Computed values

RS-DDH predicts that Cs2InSb (space group P21/m) (+1% strain along the [010] axis, no transverse cell relaxation) has a calculated direct band gap of 0.956 eV.

PBEsol gives MnS4Y2 (space group Cmc21) (ferromagnetic) a mean atomic volume of 20.5 Å^3/atom.

HSE06+D3 gives ClHSTi (space group R3m) ((0001) biaxial strain, ε = -0.8%) a calculated electronic band gap of 2.17 eV.

HSE06 gives F6MgRh (space group P-3) a max. atomic spin moment m_s of 0.738 μB.

PBEsol gives Zr2FeIr2CoAl2 (space group P-4m2) (+1% uniaxial strain along [001]) a mean strain normal to the load axis of -0.364 %.

TM predicts that TaPt6Sn (space group P4/mmm) (on the lattice of TaPt6Ga) has a calculated electronic band gap of 0.00 eV.

r2SCAN+rVV10 gives Mn5Mo2 (space group I4/mmm) (remark: doubtful) a mean atomic volume of 14.3 Å^3/atom.

r2SCAN gives nickel(III) oxide (Ni2O3) (space group Ia-3) a density of states within about 0.4 eV of the Fermi energy of 0.312 states/eV per atom, a spin polarization near E_F of 95.83 % and a max. atomic spin moment m_s of 0.964 μB.

SOGGA predicts that AsN5Sc6 (space group P31m) ((0001) biaxial strain, ε = -0.5%) has an elastic strain energy of 0.162 meV atom⁻¹ and a ⟨σ_∥⟩ (tension positive) of -0.371 GPa.

PBEsol gives Ag2LiS4Sb (space group I-42m) a crystallographic density D_x of 4.285 g/cc, an average nearest-neighbor distance of 2.421 Å, a lattice parameter a of 5.707 Å, a cell length c of 11.25 Å and an average distance from the S site to its 4 nearest neighbors of 2.460 Å.

optB86b-vdW predicts that Cr3Si (space group Fm-3m) has a mean atomic volume of 11.4 Å^3/atom. In experiments on Cr3Si (Pm-3n), the volume is 11.81 Å³/atom (diffraction).

MACE-MPA-0 (machine-learned potential) predicts that BiNi6Ti (space group P4/mmm) has an elastic stiffness coefficient c44 of 72.18 GPa, a Hill-averaged Poisson ratio of 0.296, a speed of sound (longitudinal, polycrystalline) of 5.131 km s⁻¹, an isotropic aggregate V_S of 2.761 km s⁻¹ and a Debye temperature from elastic constants of 391.8 K.

HSE06+D3 predicts that C16H24Br4CuN2 (space group C2) (using the C16H24Cl4CuN2 cell parameters) has a max. atomic spin moment m_s of 0.544 μB.

r2SCAN gives Ge6SSe3Te2 (space group P3m1) a lattice parameter a of 3.990 Å, a cell length c of 21.38 Å, a crystallographic density D_x of 5.409 g/cc and an average nearest-neighbor distance of 2.673 Å.

PBEsol gives IrRhSc3Sn (space group I4/mmm) a density of states within about 0.4 eV of the Fermi energy of 0.506 states/eV per atom.

r2SCAN predicts that Co6Mn5Pt (space group Cmmm) (remark: doubtful: the average over energy may be far from the value at the Fermi level itself, and can even change the other way) has a density of states within about 0.4 eV of the Fermi energy of 0.818 states/eV per atom.

LDA predicts that C15 Ni2Sc (pressurized to 2.5 GPa) has a density of states within about 0.2 eV of the Fermi energy of 0.654 states/eV per atom.

LAK gives CaPPd2Si (space group I4mm) (uniaxially strained by +1% along [100]) a density of states within about 0.2 eV of the Fermi energy of 0.403 states/eV per atom.

r2SCAN predicts that Mg4RhCu2Ag (space group R-3m) has a mean atomic volume of 15.7 Å^3/atom.

r2SCAN predicts that AgNbO4Zn (space group I-4) ((001) biaxial strain, ε = +0.75%) has a mean atomic volume of 16.5 Å^3/atom.

r2SCAN predicts that Co3N (space group P6322) (-1% biaxial strain in the (11-20) plane) has a density of states within about 0.2 eV of the Fermi energy of 0.921 states/eV per atom, a spin polarization near E_F of -65.68 % and a max. atomic spin moment m_s of 1.302 μB.

r2SCAN gives PbGe2SSe2 (space group Imm2) a crystallographic density D_x of 6.004 g/cc, an average nearest-neighbor distance of 2.656 Å, a lattice parameter a of 3.939 Å, a lattice parameter b of 5.754 Å, a cell length c of 13.24 Å and an average distance from the Pb site to its 6 nearest neighbors of 3.064 Å.

r2SCAN predicts that Sr3Hf2Se7 (space group I4/mmm) has a mean atomic volume of 28.6 Å^3/atom.

PET-OMAD-S (machine-learned potential) predicts that HgSe2Zn (space group Cm) has an energy difference ΔE with respect to the Cm arrangement having 58% dissimilar-atom pairs of 17.47 meV atom⁻¹.